Simulation summary

orthorhombic MgTiB4 [No. 71] by DFT (LDA) -> average DOS within approximately ±0.4 eV of the Fermi level 0.261 states/eV per atom
InGaSe2 [P3m1] by vdW-DF-C09 -> calculated lowest direct band-gap energy E_dir 0.320 eV
tetragonal Ga2S2Te [No. 109], neutral native Ga interstitial (Ga_i), 30-atom cell, μ_i = μ_i(pure element) by DFT-r2SCAN (remark: doubtful: it includes the strain energy of another functional's geometry) -> formation energy 2.51 eV
monoclinic Al2InGa3P6 [No. 8] by revPBE+D3(BJ) (remark: doubtful: the cell isn't fully relaxed) -> heat of formation -0.42 eV atom⁻¹
orthorhombic Ru2CoCu [No. 47], (110) slab, 6.3 Å thick film by PW91 (remark: doubtful) -> average DOS within approximately ±0.2 eV of the Fermi level 1.425 states/eV per atom
monoclinic YSc2In3N6 [No. 12], (100) slab, 14.7 Å thick film by DFT-PBEsol -> calculated band gap 0.00 eV
trigonal WSSe [No. 164], 2D sheet, 3 monolayers by optB88-vdW (remark: doubtful) -> CBM depth below vacuum 4.49 eV
monoclinic ZrTiS6 [No. 6], 2D sheet, 1L by DFT (LDA) -> calculated band gap 0.46 eV
Ta2O5 [Cmmm], (100) surface, 9.7 Å film by DFT-PBE -> IP 6.13 eV
monoclinic GaAlSb2 [No. 8], (010) slab, 5.5 Å thick film by MACE-MPA-0 (machine-learned potential) -> surface energy 0.16 J/m^2
MgIn2HfO6 [P-3m1], (11-20) surface, 7.0 Å film by DFT-r2SCAN -> IP 6.05 eV
NbWCN [Cm], (010) surface, 5.8 Å film by DFT (LDA) -> surface energy 3.73 J/m^2
beta-GaS [P63/mmc], sheet, 2 layers by DFT (LDA) -> IP 6.00 eV; vs observed: GaS (P63/mmc): ionisation energy = 6.5 eV
titanium disilicide, (001) surface slab, roughly 7 Å in thickness, outermost Si sites occupied by V by DFT-PBEsol -> average DOS within approximately ±0.2 eV of the Fermi level 1.248 states/eV per atom, near-E_F spin polarization -15.56 %, maximum local spin moment 1.100 Bohr magnetons
monoclinic SnGeSi2O8 [No. 6], Al substitutional on Si (Al_Si) (site 1 of 2), 25% Al-doped by SCAN (remark: doubtful) -> net magnetic moment of the simulation cell (spin only) 0.147 Bohr magnetons, maximum local spin moment 0.036 Bohr magnetons
Ga2TeSe [P-3m1], sheet, 1 layer by PBE+D4 -> calculated lowest direct band-gap energy E_dir 1.241 eV; vs observed: GaTe0.5Se0.5 (alloy, monoclinic, C2/m): band gap = 1.8 eV (nanostructure, photoluminescence)